CaAl2PtPb [Fmm2] by GGA-PBEsol → V/N 21.5 Å^3/atom
LaPt2Sn2 [I4/mmm] by MACE-MPA-0 (machine-learned potential) (remark: without LO-TO splitting) → ω_max(Γ) 162 cm-1
Zr3S2Se4 [R3], at 1.5 GPa by r2SCAN+D3(BJ) → volume change -4.142 %
AsGePZn [R3m] by r²SCAN → V/N 21.4 Å^3/atom
As5In6Sb [Cm] by PET-MAD-S 1.6 (machine-learned potential) → Debye temperature from elastic constants 221.8 K
AuSbSn [P3m1], at 6 GPa by DFT-LDA → average DOS within approximately ±0.2 eV of the Fermi level 0.396 states/eV per atom, Fermi velocity averaged over the Fermi surface 11.95 10⁵ m/s
BiK2Na [F-43m] by MACE-MPA-0 (machine-learned potential) → V/N 35.8 Å^3/atom
Cl4Cs2Zn [I4/mmm] by GGA-PBEsol → calculated E_gap 3.38 eV
Ag2Mg3Rh [P4/mmm] by DFT-LDA → average DOS within approximately ±0.2 eV of the Fermi level 0.287 states/eV per atom, Hill-averaged shear modulus G_H 44.02 GPa, Hill-averaged Young's modulus 114.3 GPa, second-order elastic constant C11 144.2 GPa, second-order elastic constant C12 69.34 GPa, second-order elastic constant C13 80.29 GPa
Sc2MgO4 [R3m] by MACE-MPA-0 (machine-learned potential) → Hill-averaged shear modulus G_H 53.20 GPa, Hill-averaged Young's modulus 140.8 GPa, second-order elastic constant C11 222.3 GPa, second-order elastic constant C12 137.9 GPa, second-order elastic constant C13 76.37 GPa, second-order elastic constant C33 188.2 GPa
AgAl2IO3 [Cm] by r²SCAN → V/N 16.0 Å^3/atom
NaSbZn [F-43m] by BEEF-vdW → V/N 26.5 Å^3/atom; vs measured: NaSbZn (P4/nmm): volume = 24.61 Å³/atom (diffraction)
GaIn3Sc4Sr4 [I4mm] by PET-MAD-S 1.6 (machine-learned potential) → formation energy -0.47 eV per atom
MoVS2Se2 [P3m1] by r2SCAN+D3(BJ) → unit cell dimension a 3.240 Å, length of lattice vector c 12.51 Å, density 5.390 g cm⁻³, mean nearest-neighbour (NN) spacing 2.421 Å, distance from selenium to the closest atom in its first coordination shell 2.485 Å, longest Se bond length in the first coordination shell 2.521 Å
HfSe12Sn5 [C2] by DFT-LDA → effective mass of electrons 0.54 m_e
MnAl [Pm-3m], -0.8% biaxial strain in the (110) plane by optPBE-vdW (remark: without LO-TO splitting) → ω_max(Γ) 343 cm-1
Cd4SSe3 [P-4m2] by GGA-PBEsol → density 5.455 g cm⁻³, mean nearest-neighbour (NN) spacing 2.599 Å, unit cell dimension a 4.263 Å, length of lattice vector c 12.04 Å, average nearest-neighbor distance at the 4-coordinate Cd site 2.610 Å
ZnSiO3 [R3c] by GGA-PBEsol → effective mass of electrons 0.32 m_e
RaSrMgMoO6 [F-43m] by PET-MAD-S 1.6 (machine-learned potential) → lowest zone-centre optic mode frequency (negative when imaginary) 45.31 cm-1
La2Pt [I4/mcm] by vdW-DF-cx → formation energy -0.71 eV per atom
ferroelectric LiO3Ta, +1.5% [0001] uniaxial strain by r²SCAN → strain energy per atom 1.734 meV/atom, longitudinal stress in uniaxial tension (+) or compression (−) 3.539 GPa
Al7In5Ru4 [Cm] by DFT-LDA (remark: doubtful: it includes the strain energy of another functional's geometry) → formation energy -0.30 eV per atom
Sr4Sb2O [I4mm], on the lattice of Sr4Bi2O by DD-RSH-CAM+SOC → calculated smallest direct gap 1.704 eV
GeYZn2 [Amm2] by GGA-PBEsol → lowest zone-centre optic mode frequency (negative when imaginary) 60.32 cm-1
F6NaRb2Tl [R-3] by SevenNet-0 (machine-learned potential) → V/N 18.0 Å^3/atom
Ca2O8Zr3 [C2/m] by DFT-LDA → V/N 13.7 Å^3/atom
Mn2Ni9Pt [P-3m1] by HSE → average DOS within approximately ±0.4 eV of the Fermi level 0.319 states/eV per atom, spin polarisation near the Fermi level -42.65 %, largest atomic spin magnetic moment 4.092 Bohr magnetons
AsFTe [P3m1] by PET-MAD-S 1.6+D3(BJ) (machine-learned potential) (remark: doubtful: it relaxed to a cell whose proportions differ from the given one's by over 8%) → lowest zone-centre optic mode frequency (negative when imaginary) 54.14 cm-1
Al2AsP [R-3m] by r2SCAN-L → formation energy -0.30 eV per atom
Bi3Rb3SSe3Te2 [Cm] by HSE → V/N 34.0 Å^3/atom
TiTaNb2 [F-43m] by BEEF-vdW → bulk modulus 161 GPa
MgSrTl2 [Fm-3m] by HSE → formation energy -0.30 eV per atom